Compound, Symmetry, Method, Remark, E_f [eV atom⁻¹], experiment
MgZnS2, P3m1, revPBE, -, -1.05, -
Cs2Zn3N2Se, P6/mmm, PBE+D3(BJ), -, -0.12, -
ordered In0.75Ga0.25Se0.75S0.25, P3m1, PET-OMat-S+D3(BJ) (machine-learned potential), -, -0.52, -
Na2TaNbO6, R3, SevenNet-0 (machine-learned potential), -, -2.57, -
ordered CoGe0.25Si0.75, R3, DFT (PBE), doubtful: it includes the strain energy of another functional's geometry, -0.46, -
cubic BAs, F-43m, DFT (r2SCAN), -, -0.11, -
SrNbO3, Imma, DFT (r2SCAN), doubtful: it includes the strain energy of another functional's geometry, -3.15, -
ordered W0.75Mo0.25Se2, P-6m2, PET-OMAD-S (machine-learned potential), doubtful: it includes the strain energy of another functional's geometry, -0.62, -
HfWNb2Si4, Pm, DFT (PBE), -, -0.45, -
Pb2SbVO6, P4/mmm, DFT (r2SCAN), doubtful: it includes the strain energy of another functional's geometry, -1.68, -
WMoN2, P63/mmc, DFT (LDA), doubtful: it includes the strain energy of another functional's geometry, -0.90, -
Ag3PS3, R3c, PET-OMat-S (machine-learned potential), -, -0.11, -
ZrTa7Si8, Pmmm, DFT (PBEsol), -, -0.34, -
CdZn3O4, Pm, revPBE+D3(BJ), doubtful: it includes the strain energy of another functional's geometry, -1.21, -
Al3AsSb2, Cc, DFT (r2SCAN), -, -0.36, -
Mg2HgPAs, P3m1, DFT (LDA), -, -0.42, -
LuCoMnO4, R3m, DFT (PBE), -, -2.11, -
HfTaCN, R3m, PET-OMat-S (machine-learned potential), -, -1.17, -
Zr2HfO6, P-3m1, DFT (PBE), -, -3.39, -
ordered Y3Sc0.5In0.5N4, P2/m, optB88-vdW, -, -1.95, -
BiSbSeTe2, Imm2, DFT (PBEsol), -, -0.06, -
ScBAl2N4, P3m1, PET-OMAD-S (machine-learned potential), -, -1.17, -
ordered Mg0.2Hg0.2Cd0.6S, R3m, DFT (LDA), -, -0.74, -
TiAl, R-3m, DFT (LDA), -, -0.20, TiAl (P4/mmm): formation enthalpy -0.4156 eV/atom
TaMo3S8, P-6m2, DFT (LDA), doubtful: it includes the strain energy of another functional's geometry, -1.11, -
ordered Ta0.375Nb0.625N, P3m1, DFT (PBE), doubtful: it includes the strain energy of another functional's geometry, -1.21, -
SiWO5, Amm2, DFT (PBEsol), -, -2.14, -
ordered AlP0.5As0.25Sb0.25, R3m, MACE-MPA-0+D3(BJ) (machine-learned potential), -, -0.37, -
B4N3P, Amm2, SevenNet-0 (machine-learned potential), doubtful: it includes the strain energy of another functional's geometry, -0.56, -
ScMnWO6, C2/c, PBE+U, -, -2.62, -
FeV2C2, Pnnm, DFT (PBE), -, -0.11, -
ordered CuAl0.25Ga0.75O2, P-3m1, DFT (PBE), -, -1.50, -